Calculated properties

Within HSE, In1 K1 Te2 [I4/mcm] (at the lattice parameters of TlInTe₂) is found to have a computed minimum direct energy gap of 1.964 eV.
Within optB88-vdW, Al1 Mn1 Sn1 [Pnma] ((001) in-plane biaxial strain of +0.8%) is found to have a computed minimum direct energy gap of 0.558 eV.
Within DD-r2SCANH, ordered ZnS₀.₂₅Se₀.₂₅Te₀.₅ [Cm] is found to have a computed minimum direct energy gap of 1.663 eV.
Fe1 S1 Se1 [Pmn2₁] (strained +0.75% in shear between [010] and [001]) was studied in GGA-PBEsol, where its computed minimum direct energy gap equals 1.040 eV.
ordered LiAlSe₀.₅S₁.₅ [C2] was studied in HSE, where its computed minimum direct energy gap equals 4.358 eV.
Within HSE, ordered Cd₀.₅Hg₀.₅Se [R3m] is found to have a computed minimum direct energy gap of 0.476 eV.
Br1 H4 I1 Li2 O2 [Pmm2] (under uniaxial strain of +0.5% in the [001] direction) was studied in evGW@r2SCAN, where its computed minimum direct energy gap equals 7.182 eV.
Within HSE, In₂S₃ (indium sulphide) [Imm2] (+2% axial strain along [100] at fixed cross-section) is found to have a computed minimum direct energy gap of 1.947 eV. Experiment gives unstrained In2S3 (β, I41/amd) a smallest direct gap of 2.03 eV (300 K, optical).
Rb4HCl3 [Cmmm] was studied in HSE, where its computed minimum direct energy gap equals 4.921 eV.
wurtz-stannite Ag₂CdSiS₄ (strained +2.4% in shear between [010] and [100]) was studied in HSE, where its computed minimum direct energy gap equals 2.208 eV, its E_strained − E_unstrained equals 0.651 meV/atom and its τ_shear equals 0.383 GPa. When unstrained Ag2CdSiS4 (Pmn21) is measured, the band gap is 2.56 eV (powder, diffuse reflectance).
MgCdSi2Sb4 [I-4] was studied in TASK, where its computed minimum direct energy gap equals 1.538 eV.
Within LDA, AsF₃ (arsenic(III) fluoride) [Pna2₁] (pressurized to 3 GPa) is found to have a computed minimum direct energy gap of 5.064 eV.
Within HSE, In3GaAlP5 [Cm] (at 4 GPa) is found to have a computed minimum direct energy gap of 2.293 eV.
Within optB86b-vdW, Na2SnZrS4 [P2/m] (on the lattice of Na2SnZrSe4) is found to have a computed minimum direct energy gap of 0.446 eV.
Ga2AlTe3 [C2/m] was studied in HSE06+D3(BJ), where its computed minimum direct energy gap equals 1.958 eV.
Li₂O (lithia) [Fm3̄m] (under uniaxial strain of +3% in the [111] direction) was studied in HSE06@PBE, where its computed minimum direct energy gap equals 6.905 eV.
CuPt-ordered InAlP2 [R3m] was studied in PBEsol0, where its computed minimum direct energy gap equals 2.999 eV. As measured, Al0.5In0.5P (alloy, F-43m) has a smallest direct gap of 2.61 eV (film, 6e+17 carriers per cm³, p-type cladding layer in laser structure, photoreflectance).
Mg2SSe [P-4m2] (on the lattice of Pt2SSe) was studied in MN12-SX, where its computed minimum direct energy gap equals 0.660 eV.
Within HSE, Sc2CuAgSe4 [Cm] (at 1.5 GPa) is found to have a computed minimum direct energy gap of 1.794 eV.
Within HSE, Ba2 Bi1 Na2 Sb1 [P4̄m2] is found to have a computed minimum direct energy gap of 1.501 eV.
Within r²SCAN, Al3 N1 P2 [P4̄m2] is found to have a computed minimum direct energy gap of 0.767 eV.
Within MS2, Ca1 S3 Sr2 [P3̄m1] is found to have a computed minimum direct energy gap of 3.469 eV.
Al2 As2 Ca1 [R3̄m] was studied in HSE, where its computed minimum direct energy gap equals 1.593 eV.
Within r2SCAN+D3(BJ), As7 P5 Ru3 [P1] is found to have a computed minimum direct energy gap of 1.204 eV.